DFT results

Q: What does BEEF-vdW give for $\mathrm{Ga_{Zn}}$ in monoclinic Sr$_{2}$ZnO$_{3}$ in C2/c, No. 15 (substituted fraction x = 1/4) (remark: doubtful: it includes the strain energy of another functional's geometry)?
A: The substitution energy E$_{sub}$ is 0.71 eV.

Q: What does DFT (PBEsol) give for a (001) slab of La$_{3}$Pt$_{2}$Cu$_{4}$ (~8 Å thick ({10-11} of the parent hexagonal lattice), outermost Cu replaced by Ag)?
A: The density of states within about 0.2 eV of the Fermi energy is 0.614 states/eV per atom.

Task: estimate the HSE06 hybrid DFT result for Au substituting for Zn (11-fold site) in LaPt4Zn6 in P-6m2 (1 in 18).
Answer: density of states within about 0.4 eV of the Fermi energy 0.314 states/eV per atom

Task: estimate the DFT-LDA result for neutral $\mathrm{Va_{W}}$ (next to 2 Ge and 8 Si) in monoclinic ordered W$_{0.5}$Mo$_{0.5}$Ge$_{0.25}$Si$_{1.75}$ in Cm, No. 8 (pure-element reservoirs, 36-atom supercell) (remark: doubtful: it includes the strain energy of another functional's geometry).
Answer: defect formation energy 3.00 eV

Task: estimate the HSE06 hybrid DFT result for neutral $\mathrm{C_{i}}$ in tetragonal Ca$_{2}$Ni$_{4}$ZnP$_{3}$ in P-4m2, No. 115 (supercell of 30 atoms).
Answer: density of states within about 0.4 eV of the Fermi energy 0.318 states/eV per atom

Task: estimate the HSE06 hybrid DFT result for neutral $\mathrm{C_{N}}$ (next to 5 Nb and 1 Ta) in monoclinic Ta$_{2}$Nb$_{4}$CN$_{5}$ in C2/m, No. 12 (supercell of 36 atoms).
Answer: density of states within about 0.4 eV of the Fermi energy 0.246 states/eV per atom

Task: estimate the SevenNet-l3i5 (machine-learned potential) result for monoclinic CuSi$_{2}$P$_{3}$ in Cm, No. 8.
Answer: Voigt–Reuss–Hill shear modulus 38.13 GPa, Hill-averaged Young's modulus 99.97 GPa, Poisson's ratio (Voigt–Reuss–Hill average) 0.311, longitudinal wave speed c$_{L}$ in a polycrystal 6.491 km/s, polycrystalline transverse sound velocity 3.400 km/s and θ$_{D}$^el 433.3 K

Q: What does TASK give for a two-dimensional structure of tetragonal FeWO$_{4}$Cl in P4/nmm, No. 129 (1 ML) (remark: not the ground state; doubtful)?
A: The hole effective mass m$_{h}$* harmonically averaged over directions is 4.660 m_0.

Task: estimate the vdW-DF result for BaOsO3 in Pm-3m.
Answer: density of states within about 0.4 eV of the Fermi energy 0.653 states/eV per atom, spin polarization near the Fermi level -2.48 % and highest spin moment of any atom 0.433 Bohr magnetons

Task: estimate the MACE-MPA-0 (machine-learned potential) result for monoclinic TaMoIr$_{4}$Co$_{2}$ in Pm, No. 6.
Answer: atomic volume 14.0 Å^3/atom

Q: What does revTPSS give for a neutral Rb interstitial in Rb2CN2 in C2/m (35-atom cell, from the pure elements) (remark: doubtful: it includes the strain energy of another functional's geometry)?
A: The defect formation energy is 3.28 eV.

Q: What does HSE06 hybrid DFT give for neutral $\mathrm{Va_{Ta}}$ in cubic ScTaAl$_{4}$ in F-43m, No. 216 (pure-element reservoirs, 24-atom supercell) (remark: doubtful: it includes the strain energy of another functional's geometry)?
A: The defect formation energy is 1.84 eV.

As measured, bulk P0.5As0.5 (alloy, Cmce) has a band gap of 0.26 eV (absorption edge from polarised infrared reflection).
Task: estimate the PBEsol+D3 result for a two-dimensional structure of rhombohedral AsP in R-3m, No. 166 (3L).
Answer: computed energy gap 0.00 eV

Task: estimate the HSEsol result for a neutral Be vacancy in BeZn3S2Se2 in Cmm2 (32-atom cell).
Answer: computed maximum gap around the Fermi energy 2.982 eV and computed highest occupied to lowest unoccupied eigenvalue gap 0.000 eV

Q: What does HSE06 hybrid DFT give for $\mathrm{Pb_{Au}}$ in monoclinic TiAu$_{4}$ in C2/m, No. 12 (substituted fraction x = 1/24)?
A: The substitution energy E$_{sub}$ is 2.04 eV.

Task: estimate the GAM result for the (010) face of monoclinic Cs$_{2}$Pb$_{2}$STe$_{2}$ in C2/m, No. 12 (film thickness 7.9 Å).
Answer: ionization potential 3.89 eV

Task: estimate the HSE06 hybrid DFT result for the (001) face of monoclinic MnAsSe in P2$_{1}$/c, No. 14 (film thickness 8.0 Å) (remark: doubtful).
Answer: WF 4.63 eV

Q: What does r²SCAN+rVV10 give for the (101) face of tetragonal RhNi$_{4}$ in I4/m, No. 87 (film thickness 9.0 Å)?
A: The density of states within about 0.2 eV of the Fermi energy is 1.100 states/eV per atom, the spin polarization near the Fermi level is -74.23 % and the highest spin moment of any atom is 1.013 Bohr magnetons.

Q: What does HSE06 hybrid DFT give for $\mathrm{Mg_{Al}}$ in hexagonal Ti$_{3}$Al (trititanium aluminide) in P6$_{3}$/mmc, No. 194 (substituted fraction x = 1/6)?
A: The computed highest occupied to lowest unoccupied eigenvalue gap is 0.000 eV.

Task: estimate the WC result for the (11-20) face of rhombohedral VFe$_{4}$AlSi$_{2}$ in R-3m, No. 166 (film thickness 7.8 Å) (remark: doubtful: it includes the strain energy of another functional's geometry).
Answer: surface formation energy 2.90 J/m^2

Task: estimate the r2SCAN meta-GGA result for orthorhombic NaPdPS$_{4}$ in Fmmm, No. 69.
Answer: length of lattice vector a 10.36 Å, b-axis lattice constant 10.36 Å and c 12.35 Å

Task: estimate the r2SCAN meta-GGA result for $\mathrm{As_{Bi}}$ in orthorhombic K$_{4}$ZnBi$_{2}$ in C222$_{1}$, No. 20 (substituted fraction x = 1/8).
Answer: substitution energy E$_{sub}$ -0.27 eV

Q: What does r2SCAN meta-GGA give for the (100) face of tetragonal NaBaAgSnSe$_{4}$ in I-4, No. 82 (film thickness 11.1 Å)?
A: The ionization potential is 5.78 eV.

Q: What does r2SCAN meta-GGA give for $\mathrm{La_{Hf}}$ in tetragonal HfNi$_{2}$Si$_{2}$ in I4/mmm, No. 139 (substituted fraction x = 1/5)?
A: The length of lattice vector a is 3.809 Å, the c is 9.567 Å, the average distance from the impurity site to the 16 nearest atoms is 3.030 Å and the change in cell volume per atom is 4.045 %.

Task: estimate the DFT (PBEsol) result for trigonal KPtO$_{6}$I in P312, No. 149.
Answer: C$_{33}$ 46.41 GPa, C$_{44}$ 14.66 GPa, Poisson's ratio (Voigt–Reuss–Hill average) 0.295, longitudinal wave speed c$_{L}$ in a polycrystal 4.139 km/s, polycrystalline transverse sound velocity 2.232 km/s and θ$_{D}$^el 297.1 K

Q: What does r2SCAN meta-GGA give for Sb substituting for Te in Rb2Cu2HfTe4 in C222 (1 in 16)?
A: The substitution energy E$_{sub}$ is 1.69 eV.

When bulk AgInS2 (chalcopyrite, I-42d) is measured, the band gap is 1.9 eV.
Q: What does r²SCAN+D4 give for the (100) face of orthorhombic AgInS$_{2}$ (AIS) in Pmn2$_{1}$, No. 31 (film thickness 4.1 Å)?
A: The computed minimum direct band gap is 1.897 eV.

Task: estimate the rVV10 result for $\mathrm{P_{S}}$ (site 5 of 6) in trigonal SnNbVS$_{6}$ in P3m1, No. 156 (P doping level: 4.17%) (remark: doubtful: the cells may differ in a second way, such as a distortion that only some of them made, so their differences needn't come from the stated change).
Answer: density of states within about 0.4 eV of the Fermi energy 0.401 states/eV per atom, spin polarization near the Fermi level 39.56 %, net μ$_{spin}$ per cell 4.124 Bohr magnetons and highest spin moment of any atom 1.199 Bohr magnetons

Task: estimate the rSCAN result for $\mathrm{Li_{Mg}}$ in tetragonal MgPt$_{5}$As in P4/mmm, No. 123 (substituted fraction x = 1/4).
Answer: density of states within about 0.4 eV of the Fermi energy 0.461 states/eV per atom

Task: estimate the HSE06 hybrid DFT result for a (110) film of La2AgCu (about 8 Å thick, with Mg for the outermost Ag).
Answer: computed energy gap 0.00 eV

Q: What does r2SCAN meta-GGA give for tetragonal Sr$_{4}$Au$_{2}$N in I4/mmm, No. 139?
A: The density of states within about 0.4 eV of the Fermi energy is 0.456 states/eV per atom.

Q: What does PET-MAD-S 1.6 (machine-learned potential) give for orthorhombic Ag$_{2}$TlAsS$_{4}$ in I222, No. 23?
A: The wavenumber of the lowest-lying optical phonon at the Brillouin zone centre (negative if imaginary) is 29.23 cm^-1.